DFT results

LaAu2Pt3 in Cmmm
functional: BEEF-vdW
volume per atom: 20.5 Å³/atom

Ba2Mg2As2O in P63/mmc
functional: HSE06
calculated lowest direct bandgap: 2.149 eV

Zn3CoN in P4/mmm
functional: r2SCAN
volume per atom: 12.5 Å³/atom

TaWN2 in Pmn21
functional: PET-MAD-S 1.6 (machine-learned potential)
E_f: -0.53 eV per atom

Ta2Nb3TiC6 in P3m1
functional: MACE-MPA-0 (machine-learned potential)
volume per atom: 11.1 Å³/atom

YZnPS in R-3m
functional: PET-OMAD-S+D3(BJ) (machine-learned potential)
bulk elastic modulus: 59 GPa

Hf4SnPbAs6 in I-42m
functional: SevenNet-l3i5 (machine-learned potential)
lowest zone-centre optic mode frequency (negative when imaginary): 23.12 cm-1

TaCr2N in Cmmm
functional: AM05
volume per atom: 11.4 Å³/atom

Ca2AlTaO6 in R-3
functional: DD-r²SCANH
calculated lowest direct bandgap: 7.012 eV

KHCl2 in R-3m
functional: HSE06
remark: without LO-TO splitting
maximum zone-center phonon frequency (no LO-TO splitting): 795 cm-1

rhombohedral C3S in R3m, +1% uniaxial strain along [0001]
functional: r2SCAN
lowest zone-centre optic mode frequency (negative when imaginary): 71.18 cm-1
direction-averaged optical dielectric constant: 3.033
mean long-wavelength refractive index: 1.741
linear birefringence (e-ray index minus o-ray index): 0.003
measured: unstrained Ca3SiO5 (hatrurite, R3m): size of the birefringence 0.006 (at 589 nm, approximate value, natural mineral); unstrained Ca3SiO5 (hexagonal, R3m): refractive index 1.716 (at 589 nm, along c)

CoPt3Si8 in Pm-3m
functional: SOGGA
volume per atom: 14.8 Å³/atom

Pb3ZnSTe3 in Amm2
functional: PET-OMAD-S (machine-learned potential)
Voigt–Reuss–Hill shear modulus: 16.64 GPa
VRH Young's modulus: 42.91 GPa
Voigt-Reuss-Hill Poisson ratio ν_VRH: 0.289
polycrystalline longitudinal elastic wave velocity vl: 2.756 km s⁻¹
polycrystalline transverse sound velocity: 1.501 km s⁻¹
Debye temperature from elastic constants: 158.7 K

Cd5ZnSe4Te2 in P3m1
functional: PET-OMat-S (machine-learned potential)
bulk elastic modulus: 41 GPa

MgCu4Sn-type MgYNi4
functional: PBEsol
calculated Eg: 0.00 eV

Bi2Se3 in P21/m
functional: r²SCANh+SOC
calculated lowest direct bandgap: 1.093 eV
measured: Bi2Se3 (trigonal layered, R-3m): band gap 0.2 eV (optical measurement)

mercury(II) telluride in P42/mnm
functional: LDA
highest phonon frequency at q = 0 for the cell used in the calculation: 145.8 cm-1

Ta3Nb4 in I4/mmm, -0.75% biaxial strain in the (110) plane
functional: HSEsol
calculated Eg: 0.00 eV

CdHg5S2Se4 in P1, +0.5% biaxial strain in the (001) plane
functional: HSE06
calculated lowest direct bandgap: 0.241 eV

MnGa2SO3 in P1
functional: HSE06
remark: not the ground state
E_f: -1.65 eV per atom

Mg2CdZnSe2S2 in Amm2
functional: AM05
E_f: -0.93 eV per atom

YNbS4 in P2/c
functional: HSE06
average nearest-neighbor distance at the 8-coordinate Y site: 2.846 angstrom

MgRuIrAl in F-43m
functional: PBEsol
E_f: -0.40 eV per atom

Ga3AlBN5 in R3m
functional: rev-vdW-DF2
directionally averaged hole effective mass (harmonic mean): 0.558 m_e